{"compound": "Mg₂Ni₃B (magnesium nickel boride)", "space_group": "R-3m", "method": "PBEsol", "atomic volume [A^3/atom]": 11.4}
{"compound": "Laves phase Bi₂Rb", "method": "optB88-vdW", "atomic volume [A^3/atom]": 38.7}
{"compound": "CoTiAl3", "space_group": "P3m1", "method": "PBEsol", "atomic volume [A^3/atom]": 15.5}
{"compound": "L12 ScGa3", "space_group": "Pm-3m", "observed": "volume 17.17 Å³/atom (diffraction)", "method": "r2SCAN", "atomic volume [A^3/atom]": 17.0}
{"compound": "TiP-type AsZr", "space_group": "P6₃/mmc", "system": "under biaxial strain of +2.4% in the (0001) plane", "observed": "unstrained AsZr (P63/mmc): volume 20.16 Å³/atom (diffraction)", "method": "r2SCAN", "atomic volume [A^3/atom]": 21.1}
{"compound": "AlB2-type B₂Mg", "space_group": "P6/mmm", "system": "ε_[0001] = +0.8%, uniaxial", "observed": "unstrained B2Mg (P6/mmm): volume 9.68 Å³/atom (diffraction)", "method": "PBE", "atomic volume [A^3/atom]": 9.7}
{"compound": "K₂MoO₄ (potassium molybdenum oxide)", "space_group": "Fd-3m", "observed": "K2MoO4 (C2/m): volume 18.21 Å³/atom (diffraction)", "method": "PBEsol", "atomic volume [A^3/atom]": 17.3}
{"compound": "HfNbC (hafnium niobium carbide)", "space_group": "R3m", "method": "r2SCAN", "atomic volume [A^3/atom]": 15.2}
{"compound": "beta-tin Si", "space_group": "I41/amd", "observed": "Si (Fd-3m): volume 20.02 Å³/atom (298 K, diffraction)", "method": "LDA", "atomic volume [A^3/atom]": 14.9}
{"compound": "ThCr2Si2-type LaCo2Si2", "space_group": "I4/mmm", "observed": "volume 16.27 Å³/atom (diffraction)", "method": "LDA", "atomic volume [A^3/atom]": 15.2}
{"compound": "TiBr₂ (titanium bromide)", "space_group": "Fm-3m", "method": "PBE", "atomic volume [A^3/atom]": 24.7}
{"compound": "RuIrGeSi", "space_group": "P4mm", "method": "PBEsol", "atomic volume [A^3/atom]": 13.4}
{"compound": "CdMgS2", "space_group": "P3m1", "method": "PBEsol", "atomic volume [A^3/atom]": 23.7}
{"compound": "Ta2WRu", "space_group": "P4/mmm", "method": "PBE", "atomic volume [A^3/atom]": 16.5}
{"compound": "KF", "space_group": "Fm-3m", "observed": "volume 19.11 Å³/atom (diffraction)", "method": "PBEsol", "atomic volume [A^3/atom]": 18.7}
{"compound": "cubic AgCl₆Cs₂Sb", "system": "at a pressure of 4 GPa", "observed": "AgCl6Cs2Sb (Fm-3m) at ambient pressure: volume 30.32 Å³/atom (213 K, diffraction)", "method": "PBE", "atomic volume [A^3/atom]": 28.5}